{"compound": "Na2FeF4", "space_group": "Pbam", "method": "r²SCAN+U", "remark": "the magnetic order is undecided", "maximum local magnetic moment [Bohr magnetons]": 3.43, "μ_0M_s [T]": 0.54, "ferromagnetic stabilization energy relative to the lowest competing magnetic order [meV per magnetic atom]": 0.0}
{"compound": "Ag5Cd2O6", "space_group": "P-31m", "method": "r2SCAN", "maximum local magnetic moment [Bohr magnetons]": 0.28, "μ_0M_s [T]": 0.17, "magnitude of the spin polarization at the Fermi level [%]": 38, "ferromagnetic stabilization energy relative to the lowest competing magnetic order [meV per magnetic atom]": 6}
{"compound": "Sr2Co2O5", "space_group": "Pbam", "measured": "SrCoO2.5 (Ima2): ordered moment = 3.12 μB (for Co, give or take 0.13, the larger of two, on the octahedral site, at 10 K, by neutron diffraction, on a powder)", "method": "PBE+U", "remark": "the magnetic order is undecided", "maximum local magnetic moment [Bohr magnetons]": 1.90, "μ_0M_s [T]": 0.00, "magnitude of the spin polarization at the Fermi level [%]": 0.0, "ferromagnetic stabilization energy relative to the lowest competing magnetic order [meV per magnetic atom]": -3}
{"compound": "MnSbO4", "space_group": "P21/c", "method": "r²SCAN+U", "maximum local magnetic moment [Bohr magnetons]": 3.38, "μ_0M_s [T]": 0.00, "ferromagnetic stabilization energy relative to the lowest competing magnetic order [meV per magnetic atom]": -2.3}
{"compound": "Mn(PF6)I", "space_group": "Imma", "method": "HSE06", "maximum local magnetic moment [Bohr magnetons]": 4.40, "μ_0M_s [T]": 0.00, "ferromagnetic stabilization energy relative to the lowest competing magnetic order [meV per magnetic atom]": -7}
{"compound": "Fe2CoOs", "space_group": "Fm-3m", "method": "r²SCAN+rVV10", "maximum local magnetic moment [Bohr magnetons]": 3.12, "μ_0M_s [T]": 2.08, "magnitude of the spin polarization at the Fermi level [%]": 43, "ferromagnetic stabilization energy relative to the lowest competing magnetic order [meV per magnetic atom]": 5}
{"compound": "NaRuO3", "space_group": "R-3c", "method": "r2SCAN", "maximum local magnetic moment [Bohr magnetons]": 1.29, "μ_0M_s [T]": 0.00}
{"compound": "LiRuO3", "space_group": "R32", "method": "r2SCAN", "maximum local magnetic moment [Bohr magnetons]": 1.23, "μ_0M_s [T]": 0.00, "ferromagnetic stabilization energy relative to the lowest competing magnetic order [meV per magnetic atom]": -272.2}